Computed values

intermetallic TiNbNi2 in P4/mmm, tetragonal by r2SCAN meta-GGA → mean atomic volume 13.7 Å^3/atom
praseodymium(III) hydride in P213, cubic by r2SCAN meta-GGA → mean atomic volume 10.5 Å^3/atom
indium titanium oxide InTiO3 in P21/c, monoclinic by r2SCAN+U → mean atomic volume 13.6 Å^3/atom
cupric metaphosphate in C2/c, monoclinic by r2SCAN meta-GGA → mean atomic volume 12.0 Å^3/atom; vs observed: volume = 11.86 Å³/atom (diffraction)
yttrium ruthenium antimonide Y3RuSb6 in P21/c, monoclinic by r2SCAN+rVV10 → mean atomic volume 28.3 Å^3/atom
Bi5 Ga2 Ge3 in P1, triclinic by r2SCAN+rVV10 → mean atomic volume 28.9 Å^3/atom
copper mercury tin oxide Cu2HgSn2O4 in Pmn21, orthorhombic by r2SCAN+rVV10 → mean atomic volume 13.5 Å^3/atom
ReN2 in C2/m by r2SCAN meta-GGA → mean atomic volume 9.1 Å^3/atom